Crystal, Symmetry, Case, Functional, Remark, Result, measured
Ag2MgSiSe4, "I-42m, #121", -, PET-OMat-S (machine-learned potential), -, GH 14.78 GPa; Young's modulus (Voigt–Reuss–Hill average) 40.20 GPa; second-order elastic constant C11 59.91 GPa; second-order elastic constant C12 42.12 GPa; second-order elastic constant C13 40.77 GPa; second-order elastic constant C33 62.45 GPa, -
Cs2BiF6, P-3m1, -, SevenNet-0 (machine-learned potential), -, GH 7.54 GPa; Young's modulus (Voigt–Reuss–Hill average) 19.48 GPa; second-order elastic constant C11 30.54 GPa; second-order elastic constant C12 12.36 GPa; second-order elastic constant C13 10.06 GPa; second-order elastic constant C33 19.19 GPa, -
Zr5C2N3, P-6m2, -, OFR2, -, V/N 12.7 Å3/atom, -
NiMnTaTi, "F-43m, #216", -0.5% (001) biaxial strain, r2SCAN+SOC, -, V/N 13.6 Å3/atom, -
Eu2HfZrP4, P2/m, -, PBEsol, not the ground state, bulk modulus B 96 GPa, -
Co3Y2Ge, "R-3m, #166", -, HSE06, -, Debye temperature (elastic) 333.6 K, -
Al2AsP, "R3m, #160", -, PBEsol, -, lowest Γ-point phonon frequency excluding acoustic modes (imaginary reported as negative) 61.50 cm^-1; ε∞ (isotropic average) 8.873; lattice thermal conductivity (κxx + κyy + κzz)/3 at 300 K 39.42 W/m-K; phonon thermal conductivity perpendicular to the c-axis at 300 K 46.26 W/m-K; mean κ_lat of the monoisotopic crystal at T = 300 K 39.42 W/m-K; n∞ (orientational average) 2.979, -
SiSSe, "Ima2, #46", P = 4 GPa, SG4, -, theoretical energy band gap 1.77 eV, -
PbSrNa2Br6, "R3, #146", -, LDA, -, heat of formation -1.78 eV atom⁻¹, -
α-Ge3N4, -, +2.4% (11-20) biaxial strain, r2SCAN, -, V/N 12.8 Å3/atom, -
AlSc3N4, "R-3m, #166", +1% (0001) biaxial strain, TM, -, theoretical energy band gap 0.25 eV, -
InGa3Te2S2, P3m1, at 6 GPa, HSE06+D3(BJ), -, V/N 22.8 Å3/atom, -
Rh6Y2BC, "Fm-3m, #225", -, MS1, -, heat of formation -0.62 eV atom⁻¹, -
A15 Nb3Sn, Pm-3n, -1% uniaxial strain along [111], PBEsol, -, V/N 18.2 Å3/atom, unstrained Nb3Sn (Pm-3n): volume 18.49 Å³/atom (diffraction)
LiAuK2S2, "C2/m, #12", -, r2SCAN+D3(BJ), -, electron band mass 0.68 m_0, -
VS2, "R3m, #160", -, SCAN+rVV10, -, total magnetic moment per atom 0.33 Bohr magnetons per atom, -